{"compound": "HfZrPt2AlBi", "space_group": "I-4", "method": "r2SCAN", "lattice constant a [Å]": 6.346, "lattice constant c [Å]": 12.66, "density [g/cm³]": 11.67, "mean distance to the nearest neighbour [Å]": 2.670, "shortest distance from Bi to its first shell of neighbours [Å]": 2.815, "longest distance from Bi to its first shell of neighbours [Å]": 3.228}
{"compound": "tetragonal LaMnNP", "space_group": "P4/nmm, No. 129", "system": "biaxial ε∥ = +1.5%, (001) plane", "method": "LDA", "remark": "doubtful", "energy relative to the unstrained cell [meV/atom]": 6.542, "mean in-plane stress, positive in tension [GPa]": 4.755}
{"compound": "tetragonal YTaGe (yttrium tantalum germanide)", "space_group": "P4/nmm, No. 129", "method": "PBEsol", "volume [Å³/atom]": 20.5}
{"compound": "triclinic C10H8BCl2N2", "space_group": "P-1, No. 2", "system": "at p = 1 GPa", "method": "HSE06+D3", "longest distance from N to its first shell of neighbours [Å]": 1.513, "change in volume [%]": -6.825}
{"compound": "orthorhombic Ga2AlAsN2", "space_group": "C222_1, No. 20", "method": "PBEsol", "bulk modulus [GPa]": 130}
{"compound": "cubic carbon dioxide", "space_group": "Pa-3, No. 205", "method": "HSEsol", "calculated smallest direct gap [eV]": 8.499}
{"compound": "Ba2SnO2S2", "space_group": "P21/m", "method": "PBEsol", "formation energy [eV/atom]": -1.91}
{"compound": "triclinic C22H12N2O2S", "space_group": "P-1, No. 2", "system": "at p = 1 GPa", "method": "rVV10", "remark": "doubtful", "hole mass (harmonic mean over directions) [m_e]": 5.666}
{"compound": "zinc-blende mercuric telluride", "system": "biaxial ε∥ = -3%, (110) plane", "method": "Stillinger-Weber (force field)", "volume [Å³/atom]": 32.7, "expt.": "unstrained HgTe (F-43m): volume 33.50 Å³/atom (diffraction)"}
{"compound": "CaV2O5", "space_group": "Pmmn", "method": "r2SCAN", "remark": "not the ground state", "volume [Å³/atom]": 12.5}
{"compound": "tetragonal LuVNO", "space_group": "P4/mmm, No. 123", "method": "r2SCAN", "formation energy [eV/atom]": -2.19}
{"compound": "Cd6S2Se3Te", "space_group": "Pm", "system": "+0.8% uniaxial strain along [001]", "method": "Stillinger-Weber (force field)", "volume [Å³/atom]": 27.8}
{"compound": "hexagonal Sr-Pd-Cu compound SrPd3Cu2", "space_group": "P6/mmm, No. 191", "method": "PET-OMat-S (machine-learned potential)", "elastic constant C44 [GPa]": 44.56, "Poisson's ratio (Hill average)": 0.300, "longitudinal speed of sound in a polycrystal [km/s]": 4.316, "transverse speed of sound in a polycrystal [km/s]": 2.305, "elastic Debye temperature [K]": 293.0}
{"compound": "hexagonal cesium vanadium trichloride", "space_group": "P6_3/mmc, No. 194", "system": "biaxial ε∥ = +1.5%, (0001) plane", "method": "PBEsol+DMFT", "largest lasting moment of a d shell in the paramagnet [μB]": 2.914, "largest instantaneous moment of a d shell [μB]": 3.005}
{"compound": "cubic Ti-Zn-Ga compound Ti6ZnGa", "space_group": "Pm-3, No. 200", "system": "biaxial ε∥ = +4.5%, (001) plane", "method": "MS2", "density of states within about 0.2 eV of the Fermi level [states/eV per atom]": 1.058}
{"compound": "trigonal Al3B3Sb4As2", "space_group": "P3m1, No. 156", "system": "biaxial ε∥ = -2.4%, (0001) plane", "method": "r2SCAN", "density of states within about 0.4 eV of the Fermi level [states/eV per atom]": 0.137, "energy relative to the unstrained cell [meV/atom]": 13.00, "mean in-plane stress, positive in tension [GPa]": -3.804}
{"compound": "trigonal ordered NbMoS3.5Se0.5", "space_group": "P3m1, No. 156", "method": "rVV10", "calculated band gap [eV]": 0.00}
{"compound": "hexagonal Ti-Nb-Cu compound Ti2NbCu6", "space_group": "P6/mmm, No. 191", "system": "at p = 4.5 GPa", "method": "SCAN+rVV10", "density of states within about 0.2 eV of the Fermi level [states/eV per atom]": 0.456}
{"compound": "trigonal HgZn2SeTe2", "space_group": "P3m1, No. 156", "method": "PET-OMat-S (machine-learned potential)", "shear modulus (Hill average) [GPa]": 17.83, "Young's modulus (Hill average) [GPa]": 46.71, "elastic constant C11 [GPa]": 66.16, "elastic constant C12 [GPa]": 27.61, "elastic constant C13 [GPa]": 25.48, "elastic constant C33 [GPa]": 80.15}
{"compound": "monoclinic ordered PbMg0.5Zn1.5S3", "space_group": "Pm, No. 6", "method": "PBEsol", "hole mass (harmonic mean over directions) [m_e]": 0.675}
{"compound": "orthorhombic In5As3S3", "space_group": "Pmm2, No. 25", "method": "PET-MAD-S 1.6 (machine-learned potential)", "lowest optical phonon at the zone centre (negative if imaginary) [cm⁻¹]": 30.39}
{"compound": "monoclinic ordered La4PtSeTe0.5S1.5", "space_group": "C2/m, No. 12", "system": "biaxial ε∥ = -1.5%, (100) plane", "method": "HSE06", "volume [Å³/atom]": 27.2}
{"compound": "rhombohedral MgMn2SiO6", "space_group": "R3, No. 146", "method": "r2SCAN", "remark": "not the ground state", "density [g/cm³]": 4.510, "mean distance to the nearest neighbour [Å]": 1.855, "lattice constant a [Å]": 4.893, "lattice constant c [Å]": 13.76, "mean distance from the Si site to its 6 nearest neighbours [Å]": 1.801}
{"compound": "Mg2PN3", "space_group": "Cmc21", "system": "+1.5% uniaxial strain along [001], other dimensions held", "method": "HSE06", "mean distance to the nearest neighbour [Å]": 1.778, "shortest distance from Mg to its first shell of neighbours [Å]": 2.074, "longest distance from Mg to its first shell of neighbours [Å]": 2.136}
{"compound": "Ni7Pt2", "space_group": "P-31m", "method": "PBEsol", "volume [Å³/atom]": 11.6}
{"compound": "orthorhombic TaNbB3 (tantalum niobium boride)", "space_group": "Amm2, No. 38", "system": "uniaxial strain ε = +1.5% along [010]", "method": "optB88-vdW", "density of states within about 0.2 eV of the Fermi level [states/eV per atom]": 0.273}
{"compound": "tetragonal Mn-Mo-Co-Ga compound MnMoCo6Ga4", "space_group": "I4/mmm, No. 139", "method": "SevenNet-0 (machine-learned potential)", "lowest optical phonon at the zone centre (negative if imaginary) [cm⁻¹]": 54.55}
{"compound": "orthorhombic TiTe3Se", "space_group": "Ama2, No. 40", "system": "same cell size and shape as HfTe3Se", "method": "mTASK", "density of states within about 0.2 eV of the Fermi level [states/eV per atom]": 0.110}
{"compound": "triclinic C10H8ClNO2S", "space_group": "P-1, No. 2", "method": "r2SCAN", "remark": "doubtful: it includes the strain energy of another functional's geometry", "formation energy [eV/atom]": -0.13}
{"compound": "monoclinic gold tribromide", "space_group": "P2_1/c, No. 14", "method": "HLE17", "hole mass (harmonic mean over directions) [m_e]": 2.971}
{"compound": "cubic Pt-Co-Al compound PtCo3Al4", "space_group": "Im-3m, No. 229", "method": "OFR2", "formation energy [eV/atom]": -0.66}
{"compound": "monoclinic HfSn2S6 (hafnium tin sulfide)", "space_group": "C2/m, No. 12", "method": "r2SCAN+D3(BJ)", "mean distance from the S site to its 3 nearest neighbours [Å]": 2.562}